First-principles data

According to MACE-MPA-0 (machine-learned potential), hexagonal CNbRuZr [P-6m2, hexagonal] has a formation energy of -0.4 eV atom⁻¹.
According to BLYP, orthorhombic CoPtSn8 [C222, orthorhombic] (remark: doubtful: it includes the strain energy of another functional's geometry) has a formation energy of 0.1 eV atom⁻¹.
According to DFT (PBEsol), cubic uranium antimonide [Fm-3m, cubic] has a formation energy of 0.0 eV atom⁻¹. When it is measured, the formation enthalpy is -138.1 kJ/mol (298.15 K, National Bureau of Standards selected thermochemical value).
At the SevenNet-l3i5+D3(BJ) (machine-learned potential) level, tetragonal O6Pb2SnTi [P4/mmm, tetragonal] shows a formation energy of -1.9 eV atom⁻¹.
According to HSE06 hybrid DFT, hexagonal Co3NiPd4 [P-6m2, hexagonal] has a formation energy of -0.2 eV atom⁻¹.
At the PET-MAD-S 1.6 (machine-learned potential) level, Hg2Sn4TeSSe4 [Cmmm] shows a formation energy of -0.3 eV atom⁻¹.
At the DFT (PBEsol) level, chalcopyrite ZnSiP2 [I-42d] shows a formation energy of -0.3 eV atom⁻¹. In the lab, it shows a formation enthalpy of -123.9 kJ/mol.
At the HSE06 hybrid DFT level, orthorhombic Ge6Na [Cmcm, orthorhombic] shows a formation energy of 0.0 eV atom⁻¹.
According to r2SCAN meta-GGA, tetragonal Ge2LaRh4 [P42/mnm, tetragonal] has a formation energy of -0.7 eV atom⁻¹.
According to PET-OMat-S (machine-learned potential), orthorhombic Ag2FeLa5 [Pbam, orthorhombic] has a formation energy of -0.1 eV atom⁻¹.
At the r2SCAN+D3(BJ) level, Pt3Cu4Al [R3m] shows a formation energy of -0.1 eV atom⁻¹.
At the r2SCAN meta-GGA level, hexagonal trivanadium tetrasulfide [P63/m, hexagonal] shows a formation energy of -1.2 eV atom⁻¹.
According to DFT-LDA, tetragonal BaPdSi3 [I4mm, tetragonal] (remark: doubtful: it includes the strain energy of another functional's geometry) has a formation energy of -0.6 eV atom⁻¹.
At the PET-OMat-S (machine-learned potential) level, monoclinic SSb2W [C2/m, monoclinic] shows a formation energy of -0.2 eV atom⁻¹.
According to AM05, orthorhombic Al6CoRh2Ru3 [Cmmm, orthorhombic] has a formation energy of -0.8 eV atom⁻¹.
At the rMS-RPBEl level, orthorhombic CsGaHg2Te4 [I222, orthorhombic] (remark: doubtful: it includes the strain energy of another functional's geometry) shows a formation energy of -0.5 eV atom⁻¹.
According to HSE06 hybrid DFT, monoclinic C2CoLa [Cc, monoclinic] (remark: doubtful: it includes the strain energy of another functional's geometry) has a formation energy of -0.2 eV atom⁻¹.
At the r2SCAN meta-GGA level, tetragonal Au2BiMg [P4/mmm, tetragonal] shows a formation energy of -0.3 eV atom⁻¹.
At the MACE-MPA-0 (machine-learned potential) level, tetragonal HgNa2Se2 [I4/mmm, tetragonal] shows a formation energy of -0.8 eV atom⁻¹.
According to rev-vdW-DF2, orthorhombic O3SiSn [Cmcm, orthorhombic] has a formation energy of -2.1 eV atom⁻¹.
According to rSCAN, SrHBr2 [Pm] (remark: doubtful: it includes the strain energy of another functional's geometry) has a formation energy of -1.9 eV atom⁻¹.
According to r2SCAN meta-GGA, orthorhombic O2S7W3 [Cmmm, orthorhombic] has a formation energy of -0.4 eV atom⁻¹.
According to rev-vdW-DF2, LiH3S2 [C2/m] has a formation energy of -0.5 eV atom⁻¹.
According to HSE06 hybrid DFT, tetragonal CuHfSc2 [P4/mmm, tetragonal] (remark: doubtful: it includes the strain energy of another functional's geometry) has a formation energy of -0.1 eV atom⁻¹.
According to DFT-LDA, Ga6Te4SeS [Cm] (remark: doubtful: it includes the strain energy of another functional's geometry) has a formation energy of -0.4 eV atom⁻¹.
According to HSE06 hybrid DFT, monoclinic IrSi2Y2 [C2/m, monoclinic] (remark: doubtful: it includes the strain energy of another functional's geometry) has a formation energy of -1.1 eV atom⁻¹.
At the DFT (PBEsol) level, V3Ru2Ga2 [R-3m] shows a formation energy of -0.4 eV atom⁻¹.
At the SevenNet-l3i5 (machine-learned potential) level, Zr2B [C2/m] shows a formation energy of -0.5 eV atom⁻¹.
At the DFT (PBEsol) level, tetragonal Mg4Rh5Zn [P4/mmm, tetragonal] shows a formation energy of -0.4 eV atom⁻¹.
According to r2SCAN meta-GGA, monoclinic Al4NbNi2Ta [Cm, monoclinic] has a formation energy of -0.3 eV atom⁻¹.
According to r2SCAN meta-GGA, monoclinic AsLa8P3Se4 [C2, monoclinic] has a formation energy of -2.1 eV atom⁻¹.
At the r2SCAN+SOC level, B19 IrW [Pmma, orthorhombic] shows a formation energy of -0.3 eV atom⁻¹.